First-principles data

Compound	Symmetry	Case	Theory	Volume [Å³ per atom]	experiment
sulfur dioxide	Aea2	-	rev-vdW-DF2	17.3	volume = 18.45 Å³/atom (143 K, diffraction)
As3NbO7	C222_1	-	PBEsol	12.9	-
MnPd2Sn	Fm-3m	-	PBEsol	15.8	volume = 16.25 Å³/atom (diffraction)
titanium monoboride	Pnma	uniaxial strain ε = +1.5% along [100]	BEEF-vdW	10.7	unstrained TiB (Pnma): volume = 10.67 Å³/atom (diffraction)
LiZn2SbSe4	I-42m	-	r2SCANh	25.6	-
ordered Mg0.5Hg0.5S0.875Se0.125	P3m1	-	PET-OMat-S+D3(BJ) (machine-learned potential)	24.5	-
Zr2TiS2Se4	P3m1	-	rVV10	23.9	-
Na6GeSO8	I41/amd	-	MACE-MPA-0 (machine-learned potential)	15.3	-
Mo2Pd3Au3	Pmmn	-	EAM (force field)	16.4	-
HfCrPd6	P4/mmm	-	PBEsol	14.8	-
Li3NbS2Se2	Cmm2	-0.8% biaxial strain parallel to (100)	PET-OMat-S (machine-learned potential)	29.3	-
Eu2SiN2O2	P-3m1	-	SevenNet-0 (machine-learned potential)	16.6	-